At the PBE level, TiO2 [No. 62] shows a volume of 17 Å³/atom. Experiment gives TiO2 (P42/mnm) a volume of 10.39 Å³/atom (diffraction).

At the PBE level, h-ScN shows an energy of formation of -1.8 eV/atom. Experiment gives ScN (Fm-3m) a formation enthalpy of -1.46 eV/atom.

According to LDA, P substituting for O in Na4OBr2 [I4/mmm] (1 in 5) has a lattice constant a of 4.554 Å, a lattice constant c of 14.62 Å, a mean distance from the doped site to its 6 nearest neighbours of 2.570 Å and a change in volume per atom of 8.030 %.

According to SCAN, a neutral vacant nitrogen site (VN) (site 3 of 4) in GeSi2N4 [No. 11] (28-atom cell, chemical potentials of the pure elements) (remark: doubtful: it includes the strain energy of another functional's geometry) has a defect formation energy of 5.0 eV.

At the HSE06 level, ordered Si0.25Ge0.75 (010) [No. 44] (H-passivated thin film, t = 13.1 Å) shows an ionization energy of 4.7 eV.

At the PBEsol level, Hf2Ti2VN5 [No. 107] shows an energy of formation of -1.8 eV/atom.

At the PBE0@PBE level, ordered Mg0.5Zn0.5O (10-10) [No. 166] (t_film = 3.5 Å) shows a calculated band gap of 3.8 eV. As measured, Mg0.5Zn0.5O (alloy, P63mc) has a band gap of 4.5 eV (film).

According to PBEsol, CuP2 (001) [No. 14] (t_film = 13.9 Å) (remark: doubtful: the gap is so narrow that the bands may be crossed or inverted) has a calculated smallest direct gap of 0.208 eV.

According to PBEsol, the (110) surface of TiCrN2 [P4/mmm] (6.2 Å film) has a net moment of 0.7 μB/atom.

At the PET-OMat-S (machine-learned potential) level, a neutral S vacancy in TlAlSSe [R3m] (28-atom cell, from the pure elements) shows a defect formation energy of 2.1 eV.

According to LDA, Zr2Ti2Si3Ge [No. 1] has a density of states within about 0.4 eV of the Fermi level of 0.407 states/eV per atom.

At the PBEsol level, a neutral Zr-on-Hf antisite in Hf2ZrC3 [P-3m1] (24-atom cell) shows a mean outward shift of the defect site's first shell of neighbours of 0.013 Å and a largest shift of a host atom of 0.013 Å.

According to PBE, a (001) film of Cu (thickness ≈ 11 Å, Pd substituted for the outermost Cu) has a work function of 5.1 eV.

At the PBEsol level, the (010) surface of Sc2GaN3 [Immm] (4.5 Å film) shows a surface energy of 1.0 J/m2.

At the RPBE level, CuTaO3 (11-20) [No. 167] (t_film = 5.2 Å) shows an electron affinity of 3.3 eV.

According to r2SCAN+D3(BJ)-ATM, ordered GaTe0.5Se0.5 [No. 160] has an energy of formation of -0.5 eV/atom.